Q: What does PBEsol give for IrCo2Ni [P21/m]?
A: The density of states within about 0.2 eV of the Fermi level is 1.284 states/eV per atom, the spin polarisation near the Fermi level is -21.60 % and the largest spin moment on one atom is 1.639 μB.

Task: estimate the LAK result for MgO [Pm-3n] (-1% biaxial strain in the (001) plane).
Answer: theoretical band gap 3.19 eV
As measured, unstrained MgO (rock-salt, Fm-3m) has a band gap of 7.8 eV (approximate).

Task: estimate the r2SCAN+D4 result for Ga$_{4}$Sb$_{3}$Bi [Cc, no. 9].
Answer: theoretical band gap 0.00 eV

Task: estimate the PBE result for TiMoN$_{2}$ [P-6m2, no. 187] (-0.8% equibiaxial strain in (0001)).
Answer: density of states within about 0.2 eV of the Fermi level 0.324 states/eV per atom, mean Fermi velocity 2.077 10⁵ m/s, energy relative to the unstrained cell 2.851 meV/atom and mean in-plane stress, positive in tension -5.805 GPa

Task: estimate the HSE06 result for tetragonal BaTiO$_{3}$ [P4mm, no. 99].
Answer: theoretical band gap 3.28 eV
When BaTiO3 (P4mm) is measured, the band gap is 3.2 eV.

Q: What does AM05 give for InLiO [P4/mmm, no. 123]?
A: The volume is 13.4 Å³ per atom.

Task: estimate the PBE result for a sheet of WTe$_{2}$ (+4% in-plane uniaxial strain perpendicular to the shortest lattice vector, other dimensions fixed).
Answer: density of states within about 0.2 eV of the Fermi level 0.197 states/eV per atom and uniaxial stress, positive in tension 4.176 N/m

Task: estimate the r²SCAN result for Ba$_{2}$ZrPbO$_{6}$ [Fm-3m, no. 225] (+0.75% equibiaxial strain in (111)).
Answer: volume 15.4 Å³ per atom

Task: estimate the PBE+D3(BJ) result for Sn3MgO4 [P4mm] (remark: doubtful).
Answer: hole mass (harmonic mean over directions) 0.522 m_e

Q: What does PBE give for cubic perovskite CaHfO$_{3}$ [Pm-3m, no. 221]?
A: The electron effective mass is 0.52 electron masses.

Task: estimate the PBE0@PBE result for ordered Mg$_{0.5}$Cd$_{0.5}$Se [R3m, no. 160] (-0.5% equibiaxial strain in (10-10)).
Answer: theoretical band gap 2.74 eV

Q: What does PBE give for Pd2HgAg [C2/m] (-1% biaxial strain in the (010) plane)?
A: The lattice constant a is 9.256 Å, the lattice constant b is 3.027 Å, the lattice constant c is 4.991 Å, the density is 12.62 g/cm³, the mean distance to the nearest neighbour is 2.827 Å and the shortest distance from Ag to its first shell of neighbours is 2.821 Å.

Q: What does rVV10 give for MoO$_{3}$-II [P2$_{1}$/m, no. 11] (-0.8% strain applied along the [010] axis)?
A: The lowest optical phonon at the zone centre (negative if imaginary) is 90.60 cm⁻¹.

Q: What does PBE give for ordered Sn$_{0.25}$Si$_{0.25}$Ge$_{0.5}$ [R3m, no. 160] (+2.4% equibiaxial strain in (0001))?
A: The volume is 26.8 Å³ per atom.

Q: What does PBE give for ordered In$_{0.5}$Al$_{0.5}$P [P-4m2, no. 115]?
A: The hole mass (harmonic mean over directions) is 0.244 m_e.

Task: estimate the SevenNet-0 (machine-learned potential) result for PtPd$_{5}$Si$_{3}$ [Amm2, no. 38] (+0.75% strain applied along the [001] axis).
Answer: energy relative to the unstrained cell 0.169 meV/atom and uniaxial stress, positive in tension 0.497 GPa